Computed values

InB5N6 (P-62m, hexagonal)
functional: r2SCAN+D3(BJ)
mean atomic volume: 10.3 Å³ per atom

Cu2MgSnS4 (P-3m1, trigonal), at 6 GPa
functional: DFT (PBE)
a-axis length: 3.677 Å
c: 14.03 Å
mass per unit volume: 4.028 g/cc
mean nearest-neighbor separation: 2.202 Å
shortest Sn–neighbor distance in the first coordination shell: 2.597 Å
longest Sn bond length in the first coordination shell: 2.597 Å

Al3B5N8 (Imm2, orthorhombic), at 1.5 GPa
functional: PBE+D3(BJ)
CBM effective mass: 0.86 m₀

YLuAl2O6 (P-3m1, trigonal), biaxially strained by +0.8% in the (0001) plane
functional: HSE06@PBE
theoretical direct gap E_g,dir: 5.628 eV

MnS (Cmc21)
functional: DFT (PBEsol)
largest single-site spin moment (m_max): 3.776 Bohr magnetons
experiment: MnS (α, Fm-3m): ordered moment = 5 μB (for Mn, 4.2 K)

B2 CsH
functional: DFT (PBE)
m_h* (harmonic average over directions): 0.486 m₀

MgScS2I (I-4m2, tetragonal)
functional: DFT (PBE)
remark: doubtful; without LO-TO splitting
top zone-centre optical mode: 478 cm⁻¹

α-PbF2
functional: PBE0@PBE
theoretical direct gap E_g,dir: 6.620 eV
experiment: PbF2 (Fm-3m): band gap = 5.84 eV (298 K, reflectance)

Mn2GaAlGe2 (P4mm, tetragonal), biaxially strained by -1.6% in the (110) plane
functional: DFT-LDA
remark: doubtful: it includes the strain energy of another functional's geometry
total energy per atom referenced to zero strain: -4.729 meV per atom

Ti2SnO6 (C2, monoclinic), biaxially strained by +2% in the (001) plane
functional: r2SCAN meta-GGA
a-axis length: 9.954 Å
length of lattice vector b: 5.500 Å
c: 6.059 Å
mass per unit volume: 3.108 g/cc
mean nearest-neighbor separation: 1.825 Å
shortest O–neighbor distance in the first coordination shell: 1.808 Å

MgHgS2 (R3m, rhombohedral)
functional: SevenNet-l3i5 (machine-learned potential)
elastic stiffness coefficient c44: 13.64 GPa
polycrystalline Poisson's ratio ν (Hill average): 0.355
longitudinal wave velocity of the polycrystalline aggregate: 3.766 km/s
shear sound speed (polycrystalline): 1.786 km/s
θ_D from elastic constants: 204.3 K

1T-TiSe2, biaxially strained by +0.75% in the (0001) plane
functional: DFT-LDA
mean atomic volume: 20.3 Å³ per atom
experiment: unstrained TiSe2 (P-3m1): volume = 21.60 Å³/atom (diffraction)

Ni2CoIn3 (Cmmm)
functional: DFT (PBEsol)
remark: doubtful: the average over energy may be far from the value at the Fermi level itself, and can even change the other way
electronic density of states near the Fermi level (within about 0.2 eV): 0.619 states/eV per atom

WSe3 (P4/ncc, tetragonal)
functional: PBE+D3(BJ)
m_h* (harmonic average over directions): 0.571 m₀

W3MoGeSi7 (I4mm, tetragonal), biaxially strained by +3% in the (110) plane
functional: DFT (PBE)
strain along the (110) plane normal: -1.466 %

vacancy-ordered double perovskite Cs2SnI6
functional: DFT (PBE)
polycrystalline shear modulus in the Voigt-Reuss-Hill approximation: 3.69 GPa
Young's modulus (Voigt–Reuss–Hill average): 9.69 GPa
elastic stiffness coefficient c11: 11.36 GPa
elastic stiffness coefficient c12: 7.42 GPa
elastic stiffness coefficient c44: 5.59 GPa
polycrystalline Poisson's ratio ν (Hill average): 0.315

Ge2SSe (P4/mmm, tetragonal)
functional: DFT-LDA
lowest optical-branch frequency at the BZ center (negative for an imaginary mode): -101.8 cm⁻¹

Al2Mo (P4/mmm)
functional: DFT (PBE)
mean atomic volume: 19.2 Å³ per atom

Ag2CoAl (P3m1), at 2.5 GPa
functional: DFT (PBEsol)
electronic density of states near the Fermi level (within about 0.2 eV): 0.627 states/eV per atom
average v_F: 3.919 10⁵ m/s
spin polarisation in the vicinity of the Fermi level: -40.57 %
largest single-site spin moment (m_max): 1.218 Bohr magnetons

IrCoNiSi6 (P3m1, trigonal)
functional: SevenNet-0 (machine-learned potential)
ΔE_f: -0.45 eV per atom

Pb3HgSe4 (Pm, monoclinic)
functional: PET-OMat-S+D3(BJ) (machine-learned potential)
ΔE_f: -0.31 eV per atom

Li3Bi (P6_3/mmc, hexagonal), uniaxial strain ε = -2.4% along [0001]
functional: DFT (PBE)
mean atomic volume: 20.6 Å³ per atom

Ga5ScN6 (Cm, monoclinic)
functional: PET-MAD-S 1.6 (machine-learned potential)
mean atomic volume: 11.9 Å³ per atom

PtCo2Si6 (P-3m1, trigonal)
functional: r2SCAN meta-GGA
mean atomic volume: 13.6 Å³ per atom

YBi2 (Cmce, orthorhombic)
functional: DFT (PBE)
electronic density of states near the Fermi level (within about 0.4 eV): 0.416 states/eV per atom

Hf2Pb3C3Sn2 (R3m, rhombohedral), at 6 GPa
functional: r2SCAN meta-GGA
electronic density of states near the Fermi level (within about 0.2 eV): 0.465 states/eV per atom

Sn3SSeTe (P3m1, trigonal)
functional: SevenNet-0 (machine-learned potential)
ΔE_f: -0.39 eV per atom

B2 IrAl
functional: DFT (PBEsol)
a-axis length: 2.991 Å
mass per unit volume: 13.61 g/cc
mean nearest-neighbor separation: 2.590 Å
experiment: a = 2.983 Å (powder), density = 13.709 g/cm³ (X-ray)

Lu3NiGa5 (P-62m, hexagonal), uniaxial strain ε = -0.5% along [0001]
functional: DFT (PBE)
a-axis length: 6.797 Å
c: 4.155 Å
mass per unit volume: 9.313 g/cc
mean nearest-neighbor separation: 2.681 Å
shortest Lu–neighbor distance in the first coordination shell: 2.772 Å
longest Lu bond length in the first coordination shell: 3.568 Å

Sb4S3SeTe2, 2D slab
functional: HSE06@PBE
remark: doubtful
ionisation energy: 5.36 eV

CuNiSeTe (R3m), at 12 GPa
functional: DFT (PBE)
electronic density of states near the Fermi level (within about 0.2 eV): 0.567 states/eV per atom
average v_F: 5.899 10⁵ m/s

Cs2LiAlI6 (P4/mmm, tetragonal)
functional: r2SCAN meta-GGA
theoretical direct gap E_g,dir: 0.788 eV